DFT results

Compound	Symmetry	System	Method	Remark	Calculated minimum direct energy gap [eV]	expt.
hexagonal SnMoS₄	P6̄m2, no. 187	-	DFT (LDA)	doubtful: the gap is so narrow that the bands may be crossed or inverted	1.128	-
GaAl4As4Sb	R3m	-2.4% biaxial strain in the (0001) plane	DFT-PBE	-	0.194	-
tetragonal zirconia	-	-	GW (G0W0@PBE)	-	5.628	ZrO2 (tetragonal, P42/nmc): smallest direct gap 5.87 eV (film, nanostructure, 5 nm layers in Al2O3 nanolaminate, Al2O3 absorption subtracted, optical transmission and reflection)
h-BN	P63/mmc	-	GW (G0W0@LDA)	-	4.989	BN (hexagonal (layered), P63/mmc): smallest direct gap 6.42 eV (film, 300 K, photocurrent excitation spectroscopy)
rhombohedral CsLaS₂	R3̄m, no. 166	-	DFT-PBEsol	-	2.498	-
LaCuNCl	R3m	at 3 GPa	MS2	-	2.395	-
LaAgW2O8	C2/m	-3% biaxial strain in the (001) plane	DFT-PBEsol	-	2.827	-
SnO2	P21	-	WC	-	2.158	SnO2 (tetragonal, P42/mnm): band gap 3.54 eV (300 K)
titanium dioxide-II	Pbcn, no. 60	(001)-plane biaxial strain: -1%	HSEsol	-	4.088	unstrained TiO2 (anatase, I41/amd): smallest direct gap 3.98 eV (experiment quoted from earlier work)
orthorhombic TaNbO₅	Cmcm, no. 63	-	rSCAN	-	1.729	-
tetragonal Ga₂AlSb₃	I4̄m2, no. 119	-	GW (G0W0@PBEsol)	-	0.985	-
cubic potassium cadmium trichloride	Pm3̄m, no. 221	-	DFT-r2SCAN	-	3.420	-
BaSr2O3	P-3m1	-	GW (G0W0@PBE)	-	4.203	-
orthorhombic CsCdClI₂	Pmmm, no. 47	-	HSE06@PBE	-	2.573	-
BP	Fmm2	-	DFT-PBE	doubtful: the gap is so narrow that the bands may be crossed or inverted	0.861	BP (F-43m): smallest direct gap 4.25 eV (film, photo- and electroreflectance)
gallium nitride	-	under uniaxial strain of +1.5% in the [112̄0] direction	DFT-r2SCAN	-	2.264	unstrained GaN (2H, P63mc): band gap 3.44 eV (direct)
ordered Ge₀.₅Sn₀.₅Se₂	-	sheet, under an in-plane biaxial strain of +2.4%	DFT-HSE06	-	1.163	-
NaAsSeTe	P3m1	on the lattice of NaSbSeTe	DFT-HSE06	-	0.711	-
rhombohedral ordered Ga₀.₅Al₀.₅N	R3̄m, no. 166	-	DFT-r2SCAN	-	3.188	-
monoclinic ordered Ga₀.₂₅Sc₀.₂₅In₀.₅N	Cm, no. 8	-	LAK	-	2.120	-
monoclinic ordered Hf₀.₅Ti₀.₅O₂	Pc, no. 7	-	DFT-HSE06	-	5.081	-
Li3OCl	Pm-3m	+2.25% biaxial strain in the (111) plane	DFT-PBE	-	4.811	-
MgCdSn2O6	R3	at 8 GPa	HSEsol	-	3.433	-
Sn2SbTaO6	Amm2	-	DFT-HSE06	-	1.995	-